Calculations on Ta₂Mo₃VC₃ (space group P3m1, #156) with PET-OMAD-S (machine-learned potential) yield a volume per atom of 12.4 Å³ per atom.
Calculations on chalcopyrite CuBTe₂ with PBEsol yield a harmonic average of the effective mass of holes over crystal directions of 0.210 m0, a polycrystalline shear modulus in the Voigt-Reuss-Hill approximation of 44.83 GPa, an aggregate Young's modulus Y (VRH) of 113.2 GPa, a single-crystal elastic constant C11 of 122.5 GPa and a single-crystal elastic constant C12 of 57.23 GPa.
Calculations on Sn5Ge3Si2 (space group Cm) with PET-MAD-S 1.6 (machine-learned potential) yield an E_f of 0.08 eV/atom.
With r2SCAN, we obtain for AgBiO₃ (silver bismuthate) (space group C2/m, #12) a volume per atom of 15.3 Å³ per atom. When AgBiO3 (R-3) is measured, the volume is 14.81 Å³/atom (diffraction).
Calculations on AgTlSnCl₅F (space group P1, #1) with r²SCAN+rVV10 yield a softest optical mode frequency at q = 0 (negative if unstable) of 30.24 1/cm.
Calculations on Cs₂AgTaSe₄ (space group Fddd, #70) (+2% [010] uniaxial strain, lateral dimensions fixed) with optPBE-vdW yield an energy relative to the unstrained structure of 0.819 meV per atom and a stress along the uniaxial loading direction (positive for tension) of 0.400 GPa.
With PBEsol, we obtain for YRhC₂ (space group Amm2, #38) (+2% strain applied along the [010] axis) a softest optical mode frequency at q = 0 (negative if unstable) of 157.7 1/cm.
With r²SCAN+rVV10, we obtain for RbSrSbCl₆ (space group P312, #149) (remark: doubtful) a harmonic average of the effective mass of holes over crystal directions of 2.755 m0.
Calculations on EuC₂ (europium dicarbide) (space group I4/mmm, #139) (+1% isotropic strain within the (001) plane) with r2SCAN yield a largest atomic spin magnetic moment of 6.644 μ_B, an energy relative to the unstrained structure of 1.449 meV per atom and a half-trace of the in-plane stress tensor (compression negative) of 1.385 GPa.
With HSE06+D3, we obtain for α-oxygen (space group C2/m, #12) a minimum first-shell distance around O of 1.209 angstrom and a longest O–neighbour distance in the first coordination sphere of 1.209 angstrom.
With PBEsol, we obtain for Na₂HgBr₃Cl (space group Cm, #8) an E_f of -1.20 eV/atom.
With PET-OMat-S (machine-learned potential), we obtain for ScPdCuNi3 (space group R3m) an E_f of -0.37 eV/atom.